PBEsol+SOC gives Co2FeAl (Fm-3m) (-3% equibiaxial strain in (001)) a calculated Eg of 0.00 eV.
HISS gives PbZn3S2Se2 (Pm) a calculated Eg of 2.04 eV.
HSE06 hybrid DFT gives CdSb-type ZnAs (at 8 GPa) a calculated Eg of 1.01 eV. Experimentally, ZnAs (Pbca) at ambient pressure has a band gap of 0.9 eV (diffuse reflectance).
GGA-PBEsol gives Ag2La2ON3 (Pm) a calculated Eg of 0.00 eV.
r²SCAN+rVV10 predicts that GeSb2Te4 (R3m) (+3% [11-20] uniaxial strain) has a calculated Eg of 0.23 eV.
r2SCAN meta-GGA predicts that BeCdSn2SbAs3 (Cm) (-2.4% biaxial strain in the (001) plane) has a calculated Eg of 0.00 eV.
DD-r²SCANH gives ordered Ge0.5Si0.5C (P-4m2) (at 4 GPa) a calculated Eg of 2.56 eV.
BEEF-vdW gives SnGe7Si4 (P1) (-0.8% biaxial strain in the (001) plane) a calculated Eg of 0.45 eV.
optB86b-vdW+SOC gives Ag3TiAl4 (P4/mmm) (constrained to the Ag3CoAl4 lattice) a calculated Eg of 0.00 eV.
vdW-DF-cx gives BaIn2P2 (R-3m) a calculated Eg of 0.00 eV.
sX-LDA predicts that CsAlS2 (C2/c) (+0.8% [010] uniaxial strain) has a calculated Eg of 3.82 eV.
HSE06 hybrid DFT gives Cs2PtH6 (Fm-3m) a calculated Eg of 4.91 eV.